Calculations on BaAgNaSe₂ in Cmme with HSE12+SOC yield a calculated E_gap of 2.2 eV.

Calculations on MnRuSi₂ in P2₁ (fixed MnFeSi₂ cell) with DFT (PBEsol) yield an electronic density of states near the Fermi level (within about 0.2 eV) of 0.676 states/eV per atom, a DOS spin polarization near EF of -11.66 % and a maximum atom-resolved spin moment of 0.357 μ_B.

Calculations on CaNiO₂ in P4/mmm (12 GPa) with SevenNet-0 (machine-learned potential) yield a cell volume per atom of 11 Å³ per atom.

Calculations on LaLi₃Al₂ in P6/mmm ([112̄0] axis strained by +1%, remaining dimensions unchanged) with hybrid DFT (HSE06) yield a calculated E_gap of 0.0 eV.

Calculations on AlNbC2 in P4/mmm with MACE-MPA-0 (machine-learned potential) (remark: without LO-TO splitting) yield a highest Γ-point phonon frequency of 396 1/cm.

Calculations on TaNO₂F₆ in C2/m with SevenNet-l3i5+D3(BJ) (machine-learned potential) (remark: doubtful: it relaxed to a cell whose proportions differ from the given one's by over 8%) yield an incompressibility of 5 GPa.

With DFT (PBEsol), we obtain for RhPb₂ in Fm3̄m an incompressibility of 88 GPa.

With LAK, we obtain for Sc₂AgLi in Cmcm (remark: doubtful: it includes the strain energy of another functional's geometry) a formation energy per atom of 0.0 eV per atom.

Calculations on Pt₂AuSn₄ in R3̄m ((0001) in-plane biaxial strain of +1%) with DFT (PBEsol) yield an electronic density of states near the Fermi level (within about 0.2 eV) of 0.324 states/eV per atom, a strain energy Es of 2.298 meV/atom and a ⟨σ∥⟩ (tension positive) of 1.835 GPa.

Calculations on Pb5CdSn2Se8 in Cm with DFT-LDA (remark: doubtful) yield a CBM effective mass of 0.17 m_0.

Calculations on Mn₂Al₂Si in P3̄m1 with MACE-MPA-0 (machine-learned potential) yield a polycrystalline shear modulus in the Voigt-Reuss-Hill approximation of 56.65 GPa, a Young's modulus (Voigt–Reuss–Hill average) of 145.6 GPa, an elastic stiffness coefficient c11 of 188.0 GPa, an elastic stiffness coefficient c12 of 104.2 GPa, an elastic stiffness coefficient c13 of 47.63 GPa and an elastic stiffness coefficient c33 of 239.7 GPa.

Calculations on Zr3GeO8 in I-42m (-0.8% uniaxial strain along [001]) with hybrid DFT (HSE06) yield a calculated E_gap of 5.7 eV.

Calculations on CoCuO₄ in I4₁md (12 GPa) with DFT (PBEsol) yield a unit-cell parameter a of 5.947 Å, a lattice constant c of 5.785 Å, a density ρ of 6.054 g/cm³, an avg. NN distance rNN of 1.807 Å, a shortest center-to-vertex distance in the Cu coordination polyhedron of 1.827 Å and a longest Cu–X distance (X = first-shell neighbor) of 1.915 Å.

Calculations on Cs4CrSe4 in I-42m (on the lattice of Cs4CrTe4) with hybrid DFT (HSE06) yield a magnetic moment of 0.2 μB per atom.

Calculations on C2H8N6NiS2 in P21/c (at 4 GPa) with hybrid DFT (HSE06) yield a calculated smallest valence-to-conduction band gap at the same k-point of 3.251 eV.

Calculations on 2H-ZnSe (-0.75% [11̄00] uniaxial strain) with PET-MAD-S 1.6+D3(BJ) (machine-learned potential) yield a strain energy Es of 0.296 meV/atom and a σ (uniaxial, tension positive) of -0.582 GPa.

With PET-OMAD-S (machine-learned potential), we obtain for La₄IrSeS₂ in P2/m (+1.2% [001] uniaxial strain) a cell volume per atom of 26 Å³ per atom.

With DFT (PBEsol), we obtain for FeCo₃Pd in P1 (Cm ordering) an electronic density of states near the Fermi level (within about 0.4 eV) of 1.097 states/eV per atom, a DOS spin polarization near EF of -55.22 % and a maximum atom-resolved spin moment of 2.618 μ_B.

Calculations on Sn₄CSi₃ in Amm2 with PET-MAD-S 1.6 (machine-learned potential) yield a cell volume per atom of 24 Å³ per atom.

Calculations on Ni8AgSn3 in P-6m2 with HLE17 yield an electronic density of states near the Fermi level (within about 0.4 eV) of 0.587 states/eV per atom.

With r2SCAN+rVV10, we obtain for Ni₂CuAl₄ in R3̄m a cell volume per atom of 15 Å³ per atom.

As measured, unstrained CsH (Fm-3m) has a volume of 32.40 Å³/atom (diffraction). Calculations on CsH in Pm-3m (+2% biaxial strain in the (111) plane) with DFT (PBEsol) yield a cell volume per atom of 27 Å³ per atom.

Calculations on CaPbSn2O6 in Fm-3m with DFT (r2SCAN) yield a cell volume per atom of 13 Å³ per atom.

In the lab, GeTe (amorphous) at ambient pressure shows an optical gap of 0.7 eV (298 K, Tauc extrapolation, optical absorption). With DFT (r2SCAN), we obtain for rocksalt GeTe (2 GPa) a calculated E_gap of 0.0 eV.

With SG4, we obtain for Ag₄IrCu₃ in C2/m (remark: doubtful: it includes the strain energy of another functional's geometry) a formation energy per atom of 0.2 eV per atom.

Calculations on a nanosheet of SnS₂ (strained +2.4% along both in-plane axes) with DFT-LDA yield a harmonic average of the effective mass of holes over crystal directions of 0.464 m_0, a strain energy Es of 11.50 meV/atom and a mean in-plane stress (σxx + σyy)/2 (negative in compression) of 2.076 N/m.

With hybrid DFT (HSE06), we obtain for LiZn₂GaS₄ in I4̄2m ((100) in-plane biaxial strain of -0.8%) a cell volume per atom of 20 Å³ per atom.

With DFT (r2SCAN), we obtain for Zn₂Cd₃Hg₃Se₂Te₆ in P1 a calculated smallest valence-to-conduction band gap at the same k-point of 0.425 eV.

With PET-OMat-S (machine-learned potential), we obtain for Mn5Mo2 in I4/mmm (remark: without LO-TO splitting) a highest Γ-point phonon frequency of 243 1/cm.

Calculations on Zn3SeTe2 in C222 (+1.5% biaxial strain in the (001) plane, other dimensions held) with HLE17 yield a harmonic average of the effective mass of holes over crystal directions of 0.364 m_0.

With DFT (PBEsol), we obtain for Sc₂MnZn in Cmmm (parallel (FM) spin order) a magnetic moment of 0.4 μB per atom.

Calculations on C20H17ClN2O4 in P1 with HSE06+D3 (remark: doubtful) yield a CBM effective mass of 5.17 m_0.